Calculated properties

1. CdZnSSe [R3m, no. 160], +0.5% isotropic strain within the (0001) plane: HSE06@PBE theoretical band gap 1.54 eV; vs lab value: Cd0.5Zn0.5S0.5Se0.5 (wurtzite, P63mc): band gap 2.43 eV (film, 300 K, optical transmission)
2. WZrSSe3 [P3m1, no. 156]: DFT-LDA (remark: doubtful) density of states within about 0.2 eV of the Fermi level 0.230 states/eV per atom
3. InAlP2 [P3m1, no. 156]: PBE+D3 volume 23.2 Å³/atom
4. ZrBeSi [P63/mmc, no. 194], -3% isotropic strain within the (11-20) plane: DFT (PBEsol) lowest optical phonon at the zone centre (negative if imaginary) 192.9 cm⁻¹
5. high-temperature hexagonal CsCuCl3, P = 3 GPa: DFT (PBEsol) density of states within about 0.2 eV of the Fermi level 1.061 states/eV per atom, largest spin moment on one atom 0.000 μB; vs lab value: CsCuCl3 (P6122): ordered moment 0.58 μB (for Cu, at 4.2 K, by neutron diffraction, on a single crystal)
6. Hf2ZrTiO8 [C222, no. 21], +1.5% isotropic strain within the (001) plane: DFT (PBE) theoretical smallest direct gap 3.062 eV
7. VGe2Sb [R3m, no. 160], (0001)-plane biaxial strain: +1.6%, cell clamped out of plane: DFT (PBEsol) mean distance to the nearest neighbour 2.589 Å, shortest distance from Ge to its first shell of neighbours 2.539 Å, longest distance from Ge to its first shell of neighbours 3.071 Å
8. MgZn4S5 [R3m, no. 160], P = 16 GPa: DFT-LDA volume 16.7 Å³/atom
9. MgB2Br8 [P-3m1]: HSE06@PBE theoretical smallest direct gap 3.343 eV
10. SnC [P63mc, no. 186], +1.5% strain applied along the [1-100] axis: PET-OMat-S (machine-learned potential) energy relative to the unstrained cell 2.548 meV/atom, uniaxial stress, positive in tension 3.318 GPa
11. A15 Cr3Si, P = 8 GPa: DFT (PBE) theoretical band gap 0.00 eV; vs lab value: Cr3Si (A15, Pm-3n) at ambient pressure: band gap 0 eV (metallic, no gap)
12. NbTiMoN3 [Amm2, no. 38], -0.8% isotropic strain within the (001) plane: r2SCAN meta-GGA volume 10.1 Å³/atom
13. HfSi2 [P6/mmm, no. 191]: DFT (PBE) (remark: doubtful: it includes the strain energy of another functional's geometry) formation energy -0.15 eV/atom
14. alpha-Sn [Fd-3m, no. 227]: DFT (PBE) density of states within about 0.2 eV of the Fermi level 0.080 states/eV per atom, shear modulus (Hill average) 20.26 GPa, Young's modulus (Hill average) 51.31 GPa, elastic constant C11 55.90 GPa, elastic constant C12 26.92 GPa, elastic constant C44 25.37 GPa; vs lab value: C11 69 GPa (gray tin, 300 K), C12 29.3 GPa (gray tin), C44 36.2 GPa (semiconducting form); Sn (I41/amd): shear modulus 20.8 GPa; Sn (body-centred tetragonal, I41/amd): Young's modulus 55 GPa
15. chalcopyrite CuInTe2: DFT (PBE) (remark: doubtful: the gap is so narrow that the bands may be crossed or inverted) theoretical band gap 0.11 eV; vs lab value: band gap 0.95 eV (chalcopyrite, 298 K)
16. PbCdSe2 [R-3m]: DFT (PBEsol) (remark: doubtful: the gap is so narrow that the bands may be inverted) mean electron effective mass 0.19 m_e
17. In2AlAs3 [P3m1, no. 156]: PET-OMat-S (machine-learned potential) shear modulus (Hill average) 28.97 GPa, Young's modulus (Hill average) 73.57 GPa, elastic constant C11 96.40 GPa, elastic constant C12 34.21 GPa, elastic constant C13 28.40 GPa, elastic constant C33 105.2 GPa
18. YGaAlN3 [P3m1, no. 156]: LDA (VWN) hole mass (harmonic mean over directions) 0.561 m_e
19. TaW3S8 [Pmm2, no. 25], -2% isotropic strain within the (010) plane: rev-vdW-DF2 density of states within about 0.4 eV of the Fermi level 0.281 states/eV per atom, energy relative to the unstrained cell 13.84 meV/atom, mean in-plane stress, positive in tension -6.112 GPa
20. In2PAs [P-4m2, no. 115], (001)-plane biaxial strain: +1%, cell clamped out of plane: DFT (PBEsol) energy relative to the unstrained cell 1.714 meV/atom, mean in-plane stress, positive in tension 1.254 GPa
21. DyY [P-6m2], +0.8% uniaxial strain along [0001]: DFT-LDA mean transverse strain -0.168 %
22. Pb2SnTiO6 [Fm-3m, no. 225]: MACE-MPA-0 (machine-learned potential) energy relative to the P4mm structure 21.52 meV/atom
23. NbSnS2Se2, 2D sheet: DFT-LDA density of states within about 0.2 eV of the Fermi level 0.408 states/eV per atom
24. Al4P3As [P-4m2, no. 115], +0.75% isotropic strain within the (001) plane: DFT (PBE) strain normal to the (001) plane -0.735 %